formula & symmetry & case & measured & theory & volume [Å³/atom] \\
\hline
3C-AlN & - & -0.75% uniaxial strain along [111] & unstrained AlN (P63mc): volume = 10.43 Å³/atom (diffraction) & PET-OMat-S (machine-learned potential) & 11 \\
NaLiTe & Pnma & - & volume = 25.07 Å³/atom (diffraction) & r²SCAN & 25 \\
SnSi8C & R3m & - & - & r2SCAN+SOC & 19 \\
PtCu₄ & I4/m & - & - & r2SCAN+rVV10 & 12 \\
HgIn₄As₄Se & R3m & - & - & GGA-PBEsol & 28 \\
LaTa2Ge2 & I4/mmm & - & - & r²SCAN & 21 \\
Hf₃VC₄ & Pm3̄m & - & - & r²SCAN & 12 \\
ordered BaZr₀.₅Ti₀.₅N₂ & P4mm & - & - & DFT-LDA & 16 \\
ordered Mg₀.₅Cd₀.₅GeAs₂ & I4̄ & - & - & HSE & 25 \\
CsZnBiF₆ & P312 & -1% biaxial strain in the (10-10) plane & - & MACE-MPA-0 (machine-learned potential) & 22 \\
HfZrMoN2 & R3m & - & - & PET-OMAD-S (machine-learned potential) & 13 \\
W₂SnP & P4mm & - & - & HSE & 16 \\
ZrAl & P4/mmm & - & - & r2SCAN+D3(BJ) & 19 \\
Rh₃In₂S₂ & R3̄m & - & - & r²SCAN & 18 \\
TiV3CN3 & Pm-3m & - & - & HSE & 9 \\
AgHg2InS4 & I-42m & +2% uniaxial strain along [001] & - & SOGGA & 24 \\
Ru₂Ni & C2/c & - & - & r2SCAN+rVV10 & 12 \\
Ba2SrZnS4 & P2/m & - & - & r²SCAN & 28 \\
PtB₂O₄ & C2/c & - & - & r²SCAN & 9 \\
KNO₃-III & - & +1% biaxial strain in the (10-10) plane & unstrained KNO3 (R3m): volume = 15.92 Å³/atom (diffraction) & r2SCAN+D3(BJ) & 15 \\
MgZrPdCu & F4̄3m & - & - & GGA-PBEsol & 16 \\
La₂YLuPSbBi₂ & Pm & - & - & rev-vdW-DF2 & 31 \\
hexagonal perovskite CsMgCl₃ & - & - & - & GGA-PBEsol & 28 \\
PbLaO₂Br & I4mm & - & - & GGA-PBEsol & 21 \\